We ran r2SCAN meta-GGA on Pd5Au2Sb (I4/mmm) and found that its formation energy is -0.28 eV/atom.

When a neutral Li vacancy in LiYPo2 (R-3m) (28-atom cell, from the pure elements) is calculated with SCAN (remark: doubtful: it includes the strain energy of another functional's geometry), the formation energy is 1.94 eV.

We ran DFT (PBEsol) on Lu2AuCu (Pmc21) and found that its bulk modulus is 92 GPa.

When the (100) face of MgSbSe<sub>2</sub>I (C2/m) (6.6 Å film) is calculated with HSE06 hybrid DFT, the ionization energy is 5.98 eV.

We ran DFT (PBEsol) on the (110) surface of RbTlS (C2/m) (12.6 Å film) and found that its ionization energy is 3.71 eV.

We ran DFT (PBEsol) on tetragonal InTe and found that its bulk modulus is 27 GPa. When it is measured, the bulk modulus is 28.7 GPa (high-pressure diffraction).

When a neutral interstitial H atom in Sr<sub>2</sub>GeO<sub>4</sub> (I4/mmm) (35-atom cell, from the pure elements) is calculated with PET-OMat-S (machine-learned potential), the formation energy is 1.03 eV.

We ran HSE06+D3(BJ) on Bi incorporated on the S sublattice in Sn<sub>3</sub>Ge<sub>2</sub>S<sub>2</sub>Se<sub>8</sub> (P-3m1) (1 in 6) (remark: doubtful: it relaxed to a cell whose proportions differ from the given one's by over 8%) and found that its density of states within about 0.4 eV of the Fermi level is 0.140 states/eV per atom.

We ran r2SCAN meta-GGA on Sc8Hf2Zr (P-1) and found that its volume is 24.1 Å³/atom.

We ran r2SCAN meta-GGA on a neutral Ta vacancy in AgTaO3 (R-3c) (40-atom cell) and found that its mean outward shift of the defect site's first shell of neighbours is 0.173 Å and its largest shift of a host atom is 1.007 Å.

We ran HSE06 hybrid DFT on SrPd2As4 (I4/mmm) and found that its elastic constant C33 is 119.3 GPa, its elastic constant C44 is 11.12 GPa, its highest zone-centre vibration of the computed cell is 288.5 cm⁻¹, its Poisson's ratio (Hill average) is 0.381, its longitudinal speed of sound in a polycrystal is 4.107 km/s and its transverse speed of sound in a polycrystal is 1.801 km/s.

When Zr<sub>5</sub>HfC<sub>3</sub>O<sub>2</sub> (Cm) is calculated with DFT (PBEsol), the volume is 13.3 Å³/atom.

We ran r2SCAN meta-GGA on a neutral Cs interstitial in CsFeMo2O8 (P-3) (36-atom cell) (remark: not the ground state) and found that its largest shift of a host atom is 0.246 Å.

We ran r²SCAN+rVV10 on FeTeO<sub>3</sub>F (P2<sub>1</sub>/c) (remark: not the ground state) and found that its largest spin moment on one atom is 4.051 μB.

When a neutral Se vacancy (next to 6 Sr) in Sr3Bi2Se6 (R-3m) (33-atom cell) is calculated with r²SCAN+D3(BJ) (remark: doubtful), the net spin moment of the cell is 0.249 μB and the largest spin moment on one atom is 0.011 μB.

We ran DFT (PBEsol) on AuBa<sub>2</sub>O<sub>2</sub>I (R-3m) (remark: doubtful) and found that its hole mass (harmonic mean over directions) is 3.994 m_e.